First-principles data

r2SCAN with spin-orbit coupling gives Lu3SbF12 (Pm) a r2SCAN spin splitting at the valence band maximum of 3 meV, a Rashba parameter at the VBM (r2SCAN) of 0.03 eV Å, a r²SCAN spin-splitting energy ΔE at the CBM of 118 meV, a r²SCAN conduction-band-edge Rashba constant of 0.37 eV Å and a fraction of the CBM spin texture along a single axis (r2SCAN) of 69 %. r2SCAN+U predicts that PdMn2Cs4F12 (I41/amd) has a crystal density of 4.60 g/cm^3 and an energy relative to the most stable decomposition products of 25 meV atom⁻¹. r2SCAN+rVV10 predicts that CuY2NaTe4 (R3m) has a V/N of 29 Å³ per atom. r²SCAN gives AuCs2N3 (P4/mmm) a V/N of 28 Å³ per atom. r²SCAN gives Na3VO2F4 (Pc) a magnetic moment of 0.0 μ_B/atom. r2SCAN+rVV10 gives InClF2 (P42/mnm) a V/N of 17 Å³ per atom. r²SCAN gives Ga2Mn6LiGe4 (Amm2) a ΔHf of -0.2 eV per atom. G0W0 from HSE06 predicts that Ga4CdSb4Te (Imm2) (start: HSE06) has a minimum direct G0W0 band gap (HSE06 starting point) of 0.99 eV and a smallest vertical gap relative to the band gap Eg, both from HSE06-based G₀W₀ of 0.00 eV. When Ga4CdSb4Te (alloy, F-43m) is measured, the band gap is 0.8 eV (300 K, handbook value). r²SCAN predicts that ReMn2K2O6 (C2/m) has a magnetic moment of 0.0 μ_B/atom. HSEsol predicts that Be3P2 (P42/nmc) has a magnetic moment of 0.0 μ_B/atom. r²SCAN gives Fe3Li5N4 (Cmmm) a ΔHf of -0.4 eV per atom. r2SCAN+rVV10 gives NaAuTe (R-3c) a V/N of 28 Å³ per atom. As measured, NaAuTe (P63/mmc) has a volume of 25.54 Å³/atom (diffraction). HSE06 predicts that AuCs6O2Br (P-6m2) has a theoretical band gap Eg of 2.6 eV. r2SCAN+rVV10 predicts that stannite HgCu2GeTe4 (I-42m) has a magnetic moment of 0.0 μ_B/atom. HSE06 gives CoMnSe2 (Pmc21) a bandgap calculated with the HSE06 hybrid functional of 1.97 eV. GGA-PBE gives CrNaS2 (R3m) a maximum local magnetic moment of 2.66 μ_B, a Js of 0.00 T and an E(lowest non-FM order) − E(FM) of -9 meV per magnetic atom. In experiments on CrNaS2 (O3-type layered, rhombohedral, R-3m), the ordered moment is 3 μB (for Cr, quoted experimental value). GGA-PBE predicts that CrIn2NaF6 (Fm-3m) has a crystal density of 4.42 g/cm^3, an energy relative to the most stable decomposition products of -2 meV atom⁻¹ and an E_coh per atom of 3.99 eV per atom. a study of an altermagnet's splitting in HSE06 (with r2SCAN's k-mesh correction) predicts that Fe2CuNaSe3S (Cm) (remark: from a coarse k-mesh) has an average altermagnetic spin splitting (HSE06) of 0.088 eV. r²SCAN gives VCr2B2 (P42/mnm) a magnetic moment of 0.0 μ_B/atom. r²SCAN predicts that PbCo2Y (Pmma) has a magnetic moment of 0.0 μ_B/atom. r²SCAN predicts that Ga6Pt6RuHf4 (Im-3m) has a ΔHf of -0.9 eV per atom. r²SCAN gives ReZrBa2O6 (P4/mmm) a magnetic moment of 0.0 μ_B/atom. r²SCAN predicts that LaAgAu (C2/m) has a ΔHf of -0.6 eV per atom. GGA-PBE gives Ni5Al3Si2 (R-3m) a crystal density of 6.14 g/cm^3, an energy relative to the most stable decomposition products of 37 meV atom⁻¹, an E_coh per atom of 4.88 eV per atom and a DOS at the Fermi level of 0.32 per eV per atom. r²SCAN predicts that PtRhO4 (I41md) (remark: the magnetic order is undecided) has a magnetic moment of 0.1 μ_B/atom. r2SCAN+U predicts that Cs2MnAuCl6 (I4/mmm) has a ΔHf of -1.5 eV per atom. r²SCAN predicts that YCu2Ga2 (I4/mmm) has a magnetic moment of 0.0 μ_B/atom. r²SCAN predicts that OsGd2Ge (Amm2) has a G-modulus of 32 GPa and a tensile modulus of 86 GPa. r2SCAN+rVV10 gives Cs2PdAs2 (Cmcm) a V/N of 32 Å³ per atom. r²SCAN predicts that Cu4Y4O9 (R3m) has a V/N of 14 Å³ per atom. HSE06 gives LiOH·H2O (Cmc21) a theoretical band gap Eg of 6.8 eV. r²SCAN gives Co3P (I-4) a crystal density of 8.11 g/cm^3, an energy relative to the most stable decomposition products of 84 meV atom⁻¹, an E_coh per atom of 4.65 eV per atom and a DOS at the Fermi level of 0.56 per eV per atom.